Computed values

Crystal & Space group & Case & lab value & Method & Remark & Result \\
\hline
B20 RuSi & - & - & band gap 0.26 eV (electrical transport) & PBEsol0 & - & calculated largest Eg near the Fermi energy 1.583 eV; calculated HOMO-LUMO energy gap ΔEHL 1.583 eV \\
Cs2BaCd2Se4 & No. 12 & Sb_Se center (3-fold site), substitution level 1/12 & - & DSH & doubtful & calculated largest Eg near the Fermi energy 1.579 eV \\
PbBrI & R-3m & neutral Cu interstitial, 24-atom cell & - & r2SCAN+rVV10 & - & calculated largest Eg near the Fermi energy 2.266 eV; calculated HOMO-LUMO energy gap ΔEHL 0.000 eV \\
MoO3-II & No. 11 & Pt_Mo center, Pt doping level: 25% & undoped MoO3 (Pnma): band gap 2.9 eV (direct) & DFT-HSE06 & - & calculated largest Eg near the Fermi energy 0.717 eV; calculated HOMO-LUMO energy gap ΔEHL 0.717 eV; M_tot per cell 2 Bohr magnetons; maximum spin magnetic moment on a single atom 1.092 Bohr magnetons \\
FrKAg2Te2 & No. 164 & - & - & DFT-HSE06 & - & calculated largest Eg near the Fermi energy 1.247 eV; calculated HOMO-LUMO energy gap ΔEHL 1.247 eV \\
InAlP2 & No. 6 & C_P center (site 1 of 6), substitution level 1/12 & In0.5Al0.5P (zincblende random alloy, F-43m): smallest direct gap 2.6 eV (film, low-temperature optical absorption) & DFT-HSE06 & - & calculated largest Eg near the Fermi energy 1.880 eV; calculated HOMO-LUMO energy gap ΔEHL 0.000 eV \\
Al3NP2 & No. 115 & O_P center (site 3 of 3), substitution level 1/16 & - & DFT-HSE06 & - & calculated largest Eg near the Fermi energy 0.610 eV; calculated HOMO-LUMO energy gap ΔEHL 0.000 eV \\
B8 BaO & - & Lu_Ba center, Lu doping level: 12.5% & undoped BaO (rocksalt, Fm-3m): band gap 4.0 eV & r2SCANh & doubtful: the k-mesh, or the interpolation on it, may be too coarse & calculated largest Eg near the Fermi energy 3.438 eV; M_tot per cell 0.250 Bohr magnetons; maximum spin magnetic moment on a single atom 0.009 Bohr magnetons \\
Hf2Pt2InSb & No. 43 & Va_In^{0} center, 24-site supercell & - & DFT (LDA) & - & calculated largest Eg near the Fermi energy 0.507 eV; calculated HOMO-LUMO energy gap ΔEHL 0.000 eV \\
Na2YTlBr6 & No. 146 & - & - & LAK & - & calculated largest Eg near the Fermi energy 4.374 eV; calculated HOMO-LUMO energy gap ΔEHL 4.374 eV \\
stannite Cu2ZnGeS4 & I-42m & Pt substituting for Zn, 1 in 4 & undoped Cu2ZnGeS4 (stannite, I-42m): band gap 2.25 eV (300 K, direct) & MS0 & - & calculated largest Eg near the Fermi energy 0.413 eV; calculated HOMO-LUMO energy gap ΔEHL 0.000 eV \\
Zn2STe & No. 160 & - & ZnS0.5Te0.5 (alloy): band gap 2.36 eV & DD-r2SCANH & - & calculated largest Eg near the Fermi energy 1.609 eV; calculated HOMO-LUMO energy gap ΔEHL 1.609 eV \\
Cd3Hg3S5Se & No. 1 & Va_Cd^{0} center (site 3 of 3), 36-site supercell & - & DFT-HSE06 & - & calculated largest Eg near the Fermi energy 1.163 eV; calculated HOMO-LUMO energy gap ΔEHL 0.000 eV \\
Ba2TiO4 & No. 14 & Rb_Ba center (6-fold site), substitution level 1/8 & - & HISS & - & calculated largest Eg near the Fermi energy 3.202 eV; calculated HOMO-LUMO energy gap ΔEHL 3.061 eV; M_tot per cell 1 Bohr magnetons; maximum spin magnetic moment on a single atom 0.634 Bohr magnetons \\
KYIn2Cl6 & R3 & - & - & DFT-HSE06 & - & calculated largest Eg near the Fermi energy 4.447 eV; calculated HOMO-LUMO energy gap ΔEHL 4.447 eV \\
SnGa2O4 & Ama2 & N substituting for O (site 1 of 3), 1 in 24 & - & r2SCAN+rVV10 & - & calculated largest Eg near the Fermi energy 2.487 eV; calculated HOMO-LUMO energy gap ΔEHL 0.530 eV \\
Sc3Al3N2O6 & C2/m & neutral Sc vacancy (6-fold site), 28-atom cell & - & evGW@r2SCAN & doubtful & calculated largest Eg near the Fermi energy 2.068 eV \\
ilmenite NiTiO3 & R-3 & Nb substituting for Ti, 1 in 8 & - & DFT-HSE06 & not the ground state & calculated largest Eg near the Fermi energy 3.601 eV; calculated HOMO-LUMO energy gap ΔEHL 0.000 eV; M_tot per cell 15 Bohr magnetons; maximum spin magnetic moment on a single atom 1.709 Bohr magnetons \\
Cu2MoTe4 & I-4 & neutral Mo-on-Cu antisite, 35-atom cell & - & DD-RSH-CAM & - & calculated largest Eg near the Fermi energy 0.856 eV; calculated HOMO-LUMO energy gap ΔEHL 0.856 eV; M_tot per cell 1 Bohr magnetons; maximum spin magnetic moment on a single atom 0.801 Bohr magnetons \\
AgInTe2 & No. 122 & Sb_Te center, substitution level 1/16 & undoped AgInTe2 (I-42d): band gap 0.95 eV (300 K, thermal gap) & DFT-HSE06 & doubtful & calculated largest Eg near the Fermi energy 0.341 eV \\
LiMnPO5 & No. 2 & Mn_Li^{0} center, 32-site supercell & - & GW (G₀W₀@r2SCAN) & - & calculated largest Eg near the Fermi energy 1.935 eV; calculated HOMO-LUMO energy gap ΔEHL 1.935 eV \\
Rb2SnZn2Te4 & No. 2 & Va_Zn^{0} center, 27-site supercell & - & DFT-HSE06 & - & calculated largest Eg near the Fermi energy 1.300 eV; calculated HOMO-LUMO energy gap ΔEHL 0.000 eV \\
MgTe & No. 160 & Ca_Mg center (site 1 of 3), substitution level 1/21 & undoped MgTe (phase not stated): band gap 3.49 eV & AM05 & - & calculated largest Eg near the Fermi energy 2.440 eV; calculated HOMO-LUMO energy gap ΔEHL 2.440 eV \\
YInGeS4 & P21 & - & - & evGW0@PBEsol & - & calculated largest Eg near the Fermi energy 2.876 eV; calculated HOMO-LUMO energy gap ΔEHL 2.876 eV \\
velikite (Cu2HgSnS4) & - & Se_Cu center, substitution level 1/8 & undoped Cu2HgSnS4 (I-42m): optical gap 0.9 eV (at an unstated temperature) & DFT-HSE06 & doubtful: a missing or small moment may come from starting with too little spin, or none & calculated largest Eg near the Fermi energy 0.875 eV; calculated HOMO-LUMO energy gap ΔEHL 0.000 eV \\
V3GaO8 & No. 8 & Ti_V center (site 1 of 3), Ti doping level: 16.7% & - & vdW-DF & - & calculated largest Eg near the Fermi energy 1.246 eV \\
SrTa2O6 & Pnma & As substituting for O (site 2 of 4), 1 in 24 & undoped SrTa2O6 (Pnma): band gap 4.4 eV (powder, diffuse-reflection absorption spectroscopy) & DFT-HSE06 & doubtful & calculated largest Eg near the Fermi energy 1.581 eV \\
Ge3SSeTe & No. 8 & - & - & WC & - & calculated largest Eg near the Fermi energy 0.254 eV; calculated HOMO-LUMO energy gap ΔEHL 0.254 eV \\
La5GaTe8 & No. 82 & - & - & DFT-HSE06 & - & calculated largest Eg near the Fermi energy 1.458 eV; calculated HOMO-LUMO energy gap ΔEHL 1.458 eV \\
Cd3ZnSe2Te2 & Pm & neutral Cd vacancy (site 3 of 3), 32-atom cell & - & DD-RSH-CAM & doubtful: a hybrid seldom loses a moment, so this one has probably kept a false state from its start & calculated largest Eg near the Fermi energy 1.300 eV; M_tot per cell 0.000 Bohr magnetons; maximum spin magnetic moment on a single atom 0.000 Bohr magnetons \\
tetragonal PtS & - & Nb_Pt center, substitution level 1/16 & undoped PtS (tetragonal, B17, P42/mmc): optical gap 0.8 eV (polycrystal) & TASK & doubtful: the moment doesn't fit the electron count, so bands are partly filled on this k-mesh & calculated largest Eg near the Fermi energy 0.233 eV; calculated HOMO-LUMO energy gap ΔEHL 0.000 eV \\
Y3CuO6 & No. 2 & Sc_Y center (6-fold site), substitution level 1/9 & - & vdW-DF2 & - & calculated largest Eg near the Fermi energy 2.977 eV; calculated HOMO-LUMO energy gap ΔEHL 0.785 eV \\